Calculated properties

Formula & Space group & Case & Functional & Remark & Result & expt. \\
\hline
orthorhombic LaBiAl2O6 & Imm2, no. 44 & Ti substitutional on Bi, 1 in 4 & GGA-PBEsol & - & theoretical E_gap (HOMO-LUMO) 0.406 eV & - \\
L12 VIr3 & - & Ti substitutional on vanadium, 1 in 8 & HSE & - & substitution energy E_sub -1.26 eV & - \\
monoclinic Zr2NiGe2 & C2/m, no. 12 & Pd substitutional on Ni, 1 in 6 & vdW-DF-C09 & doubtful: it includes the strain energy of another functional's geometry & substitution energy E_sub 0.03 eV & - \\
monoclinic scandium(III) sulfide (Sc2S3) & C2/c, no. 15 & (010)-oriented surface, 5.4 Å film & WC & doubtful: it includes the strain energy of another functional's geometry & specific surface energy 0.58 J m-2 & - \\
rhombohedral Mn2ZnC(11-20) surface & R-3m, no. 166 & 4.2 Å film & PBEsol+DMFT & - & largest persistent d-electron local moment in the paramagnet 2.727 μB; highest instantaneous on-site magnetic moment of the d electrons 3.077 μB & - \\
cubic Cu3AsS4 & P-43m, no. 215 & Ga substitutional on Cu, 1 in 12 & M06-SX & - & density of states within about 0.4 eV of the Fermi energy 0.157 states/eV per atom & - \\
monoclinic scandium niobate (ScNbO4) & C2/c, no. 15 & - & WC & - & theoretical minimum vertical band gap 3.423 eV & ScNbO4 (monoclinic wolframite-type, P2/c): band gap = 4.8 eV (powder, UV-vis diffuse reflectance) \\
tetragonal ScPtIn2(100) surface & I4/mmm, no. 139 & 9.0 Å film & r²SCAN & - & electron work function 4.09 eV & - \\